Computed values

[HSE06 hybrid DFT] orthorhombic Ag₂Te₃ in Immm, (001) face, d_slab = 5.0 Å: calculated bandgap = 0.00 eV
[DFT (PBEsol)] alpha-titanium in P6₃/mmc, Zn at a substitutional site (Zn_Ti), 1/36 substitution: substitution energy E_sub = -0.35 eV
[HISS+SOC] tetragonal Zr₂AuAl₂ in P4/mbm, (100) face, d_slab = 13.1 Å (remark: doubtful: it includes the strain energy of another functional's geometry): γ_surf = 2.07 J/m2
[MACE-MPA-0 (machine-learned potential)] orthorhombic Ag₁₂InAu₃ in Fmm2: Hill-averaged shear modulus GH = 25.86 GPa, E_Hill = 70.23 GPa, largest normal-mode wavenumber at the simulation cell's Brillouin-zone center = 142.2 cm⁻¹, excess enthalpy over a mechanical mixture of Pmmn Ag₃In and Pmmn Ag₃Au = -0.790 meV atom⁻¹, Poisson's ratio (Voigt–Reuss–Hill average) = 0.358, longitudinal sound speed in the polycrystalline material = 3.203 km/s
[RS-DDH] tetragonal GaTaO₄ (gallium orthotantalate) in I4₁md, W incorporated on the Ta sublattice (W_Ta), 1/8 substitution (remark: doubtful): calculated widest DOS gap near the Fermi level EF = 2.310 eV [experiment: undoped GaTaO4 (P2/c): band gap 4.61 eV (powder, diffuse reflectance)]
[HSE06 hybrid DFT] trigonal Ga₄NP₂As in P3m1, (112̄0) face, d_slab = 3.7 Å (remark: doubtful: it includes the strain energy of another functional's geometry): γ_surf = 0.28 J/m2
[PET-MAD-S 1.6 (machine-learned potential)] SrIrCuZn in R3m: volume per atom = 21.2 Å3/atom
[HISS] monoclinic Ir₄YBiO₁₂ in C2/m: largest atomic spin magnetic moment = 0.794 Bohr magnetons
[r2SCAN meta-GGA] Ru3Co5 in Cmm2: electronic density of states near the Fermi level (within about 0.4 eV) = 1.085 states/eV per atom, degree of spin polarisation around EF = -13.76 %, largest atomic spin magnetic moment = 1.881 Bohr magnetons
[r2SCAN meta-GGA] monoclinic ordered GeS₀.₅Te₀.₅ in P2₁/m: formation enthalpy = -0.09 eV/atom
[PBEsol+DMFT] rhombohedral MgMn₂F₆ in R3̄, (0001) face, d_slab = 5.1 Å: maximum long-time d-shell magnetic moment in the paramagnetic phase = 4.919 Bohr magnetons, largest instantaneous d-shell moment m_inst = 4.927 Bohr magnetons
[PBEsol+DMFT] FePt₂Ni, film, in (100) orientation,, film thickness ~9 Å: maximum long-time d-shell magnetic moment in the paramagnetic phase = 2.905 Bohr magnetons, largest instantaneous d-shell moment m_inst = 3.026 Bohr magnetons